Computed values

| formula | symmetry | system | functional | remark | result | expt. |
|---|---|---|---|---|---|---|
| CoTiSi | P6̄2m, #189 | - | MACE-MPA-0 (machine-learned potential) | - | atomic volume 12.9 A^3/atom | - |
| wurtzite HgS | P63mc | - | AM05 | - | relative energy E_rel (reference: R3m structure) -0.50 meV atom⁻¹ | - |
| TiWS2Se2 | P-3m1 | -0.5% biaxial strain in the (0001) plane | HSE06+D3(BJ) | - | density of states within about 0.4 eV of the Fermi energy 0.139 states/eV per atom; E_strain 0.759 meV atom⁻¹; average in-plane stress (tensile positive) -1.324 GPa | - |
| Sc₂CdCs₄Cl₁₂ | R3̄m, #166 | applied [112̄0]–[11̄00] shear of +2.25% | r2SCAN | doubtful | electron band mass 2.39 m_0 | - |
| B8 aluminum phosphide | - | (112̄0) plane strained biaxially by -1.5% | HSE06 | - | density of states within about 0.2 eV of the Fermi energy 0.077 states/eV per atom; E_strain 5.237 meV atom⁻¹; average in-plane stress (tensile positive) -3.594 GPa | - |
| Nb₂TaSi₂ | P4/mbm, #127 | - | MACE-MPA-0 (machine-learned potential) | - | formation energy from the elements -0.69 eV per atom | - |
| Ge₂MnReO₆ | Fm3̄m, #225 | - | PBEsol | doubtful | atomic volume 11.2 A^3/atom | - |
| wurtzite gallium phosphide | - | 2 GPa | HSE06 | - | calculated Eg^dir 2.236 eV; reciprocal of the direction-averaged inverse hole effective mass 0.290 m_0 | GaP (wurtzite, P63mc): band gap 2.13 eV (nanostructure, 4 K); GaP (zincblende, F-43m) at ambient pressure: hole mass 0.5 m_e (300 K) |